r²SCAN-L gives Mo5Ge3 in P63/mcm an a-axis length of 7.434 angstrom and a unit cell dimension c of 5.130 angstrom.

vdW-DF3-opt2 predicts that Ni2TaAl in Fm-3m has an a-axis length of 5.948 angstrom. When it is measured, a = 5.949 Å (Cu2MnAl type).

r²SCAN+D3 predicts that CeNiC2 in Amm2 has a m_spin(Ce) of 0.74 Bohr magnetons. Measurements on it find an ordered moment of 0.25 μB (orthorhombic CeNiC2 type, for Ce, neutron diffraction).

r²SCAN+D3 predicts that BaCrO4 in Pnma has a cell volume per atom of 15 Å^3/atom. Experimentally, BaCrO4 (Pnma) has a volume of 15.38 Å³/atom (diffraction).

r²SCAN+D4 predicts that Mn3Ta2O8 in I41/a has a cell volume per atom of 12 Å^3/atom. As measured, Mn3Ta2O8 (I41/a) has a volume of 11.81 Å³/atom (100 K, diffraction).

r²SCANh gives KTiO(AsO4) (potassium titanyl arsenate) in Pna21 a high-frequency dielectric constant ε∞ of 3.30.

vdW-DF2 gives Cr2(SO4)3 (chromium(III) sulfate) in R-3 a computed band gap Eg of 2.0 eV.

HSE06 predicts that zinc-blende beryllium telluride has a total (electronic + ionic) dielectric constant of 8.